DFT results

r²SCAN+rVV10 predicts that Hf2WO7 (P-1) (spin-unpolarized) has a calculated least direct gap of 2.47 eV.
HSE gives CuFe2O2F4 (P4_2/mnm) a calculated least direct gap of 3.70 eV.
r²SCAN+rVV10 gives LaHfSbO5 (P2/m) a calculated least direct gap of 3.02 eV.
HSE gives cesium auride (CsAu) (P6_3/mmc) a calculated least direct gap of 3.25 eV and a calculated band gap with spin-orbit coupling of 3.14 eV. Experiment gives CsAu (Pm-3m) an optical gap of 2.5 eV (strong excitonic absorption threshold, weaker absorption at lower energies, optical absorption).
r²SCAN+rVV10 predicts that TcCCl7 (P21/c) has a calculated least direct gap of 1.66 eV.
HSE gives BaFe4O7 (Pmmn) a calculated least direct gap of 3.37 eV.
HSE predicts that AgAlTe2 (Pmc21) has a calculated least direct gap of 1.58 eV and a calculated band gap with spin-orbit coupling of 1.44 eV. Experiment gives AgAlTe2 (I-42d) a band gap of 2.27 eV and a band gap of 2.35 eV.
r²SCAN predicts that BaZnSb2O5 (I-4c2) has a calculated least direct gap of 2.81 eV.
r²SCAN predicts that La2SiO4 (P-1) has a calculated least direct gap of 0.50 eV.
r²SCAN predicts that ZnPtO2 (Pmn2_1) has a calculated least direct gap of 1.86 eV.
r²SCAN+rVV10 gives Co2Au2Se5 (P21/m) a calculated least direct gap of 0.39 eV.
HSE predicts that lead tetrafluoride (PbF4) (I4/mmm) has a calculated least direct gap of 4.33 eV.
HSE predicts that KTaMoO6 (P4bm) has a calculated least direct gap of 1.74 eV.
HSE predicts that Ru2TaIn (Fm-3m) has a calculated least direct gap of 0.47 eV.
HSE gives MgIBr (P3m1) a calculated least direct gap of 4.27 eV.
HSE predicts that Lu2Cd(NO3)8 (I-4) has a calculated least direct gap of 5.47 eV, a density of 2.45 g/cm³ and an energy above competing phases of 22 meV/atom.
HSE gives K3Si3N5 (P-1) a calculated least direct gap of 3.78 eV, a density of 3.00 g/cm³ and an energy above competing phases of 143 meV/atom.
r²SCAN gives La2Mg3N4 (P63/mmc) a calculated least direct gap of 1.19 eV.
HSE gives SrLaAlTiO6 (F-43m) a calculated least direct gap of 4.53 eV, a calculated band gap with spin-orbit coupling of 4.51 eV, a density of 5.86 g/cm³ and an energy above competing phases of 14 meV/atom.
HSE predicts that calcium metavanadate (CaV2O6) (Cmce) has a calculated least direct gap of 4.49 eV.
HSE predicts that arsenic(V) oxide (As2O5) (Pnna) has a calculated least direct gap of 3.82 eV and a calculated band gap with spin-orbit coupling of 3.82 eV.
HSE predicts that Y4InN5 (R3m) has a calculated least direct gap of 2.26 eV.
HSE predicts that CsPbVSe4 (P2_12_12_1) has a calculated least direct gap of 2.09 eV and a calculated band gap with spin-orbit coupling of 1.94 eV.
HSE predicts that chromium(II) orthosilicate (Cr2SiO4) (Fddd) has a calculated least direct gap of 3.98 eV, a density of 4.17 g/cm³ and an energy above competing phases of 49 meV/atom.
HSE gives MgGeP2 (Pna21) a calculated least direct gap of 2.38 eV, a density of 2.98 g/cm³ and an energy above competing phases of 4 meV/atom. As measured, MgGeP2 (sphalerite, F-43m) has a band gap of 2.0 eV and a density of 2.92 g/cm³ (298 K, X-ray).
HSE predicts that PbFe4O7 (C2/c) has a calculated least direct gap of 3.89 eV, a density of 5.02 g/cm³ and an energy above competing phases of 22 meV/atom. In experiments on PbFe4O7 (plumboferrite), the density is 6 g/cm³.
r²SCAN+U+rVV10 predicts that Ni2Mo3Cl14 (C2/m) has a calculated least direct gap of 0.47 eV.
HSE gives CsScO2 (I-42d) a calculated least direct gap of 5.34 eV.
r²SCAN+U gives Ag6MgMo10O33 (P1) a calculated least direct gap of 1.27 eV.
HSE gives AuNO3 (Cmcm) a calculated least direct gap of 1.91 eV and a calculated band gap with spin-orbit coupling of 1.78 eV.
HSE gives magnesium selenide (MgSe) (Fm-3m) a calculated least direct gap of 3.31 eV and a calculated band gap with spin-orbit coupling of 3.20 eV. Experiment gives MgSe (zinc blende, F-43m) a band gap of 4.05 eV (300 K).
HSE predicts that strontium hexafluorotitanate (SrTiF6) (I4/m) has a calculated least direct gap of 7.17 eV.